Simulation summary

formula	space group	case	theory	remark	result	experiment
CrRu$_{3}$Co$_{2}$	No. 38	-	SevenNet-l3i5 (machine-learned potential)	-	min. optical phonon freq. at Γ (imag. as negative) 41.54 cm^-1	-
NiCdF6	R-3	+1% uniaxial strain along [0001]	DFT (r2SCAN)	doubtful	directionally averaged hole effective mass (harmonic mean) 4.139 mₑ	-
TaNbVN$_{3}$	No. 156	+1% (0001) biaxial strain	DFT (r2SCAN)	-	calculated energy band gap 0.00 eV	-
AgAsSeS	No. 160	-	HSEsol	-	calculated energy band gap 0.58 eV	-
TiCr$_{2}$AlC$_{2}$	No. 194	+1.12% shear, axes [11$\bar{2}$0] and [0001]	PBEsol+DMFT	-	largest lasting magnetic moment of any d shell in the paramagnetic regime 0.542 μ_B; largest unscreened (instantaneous) d-shell local moment 1.983 μ_B; quasiparticle mass renormalisation 1.523	-
ZrAu7	Fm-3m	-	DFT (r2SCAN)	-	average volume per atom 18.1 Å³/atom	-
CaCoPdGe$_{2}$	No. 119	-	SCAN+rVV10	-	DOS within ~0.2 eV of E$_{F}$ 0.458 states/eV per atom; spin polarization around the Fermi energy 1.53 %; largest local magnetic moment (spin contribution) 1.417 μ_B	-
NaO$_{2}$Br	No. 15	-	DFT (PBEsol)	-	min. optical phonon freq. at Γ (imag. as negative) 60.77 cm^-1; average electronic part of the relative permittivity 3.558; long-wavelength refractive index n$_{∞}$ averaged over polarisation directions 1.886	-
Ti$_{4}$O$_{5}$	No. 87	-1% (001) biaxial strain	PBEsol+DMFT	-	largest lasting magnetic moment of any d shell in the paramagnetic regime 0.147 μ_B; largest unscreened (instantaneous) d-shell local moment 1.433 μ_B; quasiparticle mass renormalisation 1.349	-
LiFeS$_{2}$	No. 122	-	evGW@r2SCAN	-	calculated energy band gap 3.60 eV	-
MgGeS3	Pnma	-	evGW@r2SCAN	-	energy at which optical absorption first reaches 10 per micrometre 1.822 eV; optical reflectance for 589 nm light 38.65 %; index of refraction n for 589 nm light 4.002; extinction coefficient κ (λ = 589 nm) 1.036; index of refraction n for 193 nm light 2.622; extinction coefficient κ (λ = 193 nm) 1.982	-
Cu$_{4}$AgSn	No. 5	-	MACE-MPA-0 (machine-learned potential)	-	compression modulus 109 GPa	-
ordered Pd$_{2}$Ge$_{0.5}$Si$_{0.5}$	No. 123	-	PET-OMat-S (machine-learned potential)	-	average volume per atom 16.3 Å³/atom	-
VIr4Si5	P3m1	-	MACE-MPA-0 (machine-learned potential)	-	average volume per atom 15.7 Å³/atom	-
CsK$_{2}$F$_{3}$	No. 164	-	DFT (r2SCAN)	-	single-crystal elastic constant C33 44.69 GPa; single-crystal elastic constant C44 20.97 GPa; Poisson's ratio (Voigt–Reuss–Hill average) 0.288; longitudinal wave velocity of the polycrystalline aggregate 3.891 km/s; transverse elastic wave velocity in the polycrystal 2.121 km/s; θ$_{D}$ from elastic constants 253.8 K	-
InAl$_{4}$P$_{4}$N	No. 44	-	GFN1-xTB (tight binding)	-	θ$_{D}$ from elastic constants 402.5 K	-
ordered Cd$_{0.2}$Hg$_{0.8}$Se$_{0.4}$Te$_{0.6}$	No. 12	-	DFT (r2SCAN)	-	formation energy per atom -0.15 eV/atom	-
SnMo$_{3}$Se$_{2}$Te$_{6}$	No. 156	-	revTPSS	-	DOS within ~0.4 eV of E$_{F}$ 0.221 states/eV per atom	-
Bi6O8S	R-3	-	PBEsol+D3(BJ)	-	calculated E$_{g}$^dir 2.178 eV	-
Y$_{2}$CoIr$_{2}$Pd	No. 12	-	MACE-MPA-0 (machine-learned potential)	not the ground state	Hill shear modulus 47.09 GPa; Young's modulus E in the Hill approximation 126.6 GPa; Poisson's ratio (Voigt–Reuss–Hill average) 0.344; longitudinal wave velocity of the polycrystalline aggregate 4.196 km/s; transverse elastic wave velocity in the polycrystal 2.045 km/s; θ$_{D}$ from elastic constants 261.6 K	-
InB$_{7}$P$_{6}$As$_{2}$	No. 156	(0001) plane strained biaxially by +1.6%, remaining dimensions unchanged	HSE06+D3(BJ)	-	calculated energy band gap 0.00 eV	-
Cu$_{2}$TiSe$_{2}$Te	No. 44	+3% (001) biaxial strain	SevenNet-0 (machine-learned potential)	-	E(ε) − E(0) 4.155 meV/atom; avg. in-plane stress (+ = tension) 0.918 GPa	-
Li$_{2}$ThN$_{2}$	No. 164	-	DFT (PBEsol)	-	average volume per atom 12.7 Å³/atom	Li2ThN2 (P-3): volume 13.11 Å³/atom (diffraction)
Sr$_{2}$CdGeN	No. 11	-	r2SCAN+D3(BJ)	-	average volume per atom 24.5 Å³/atom	-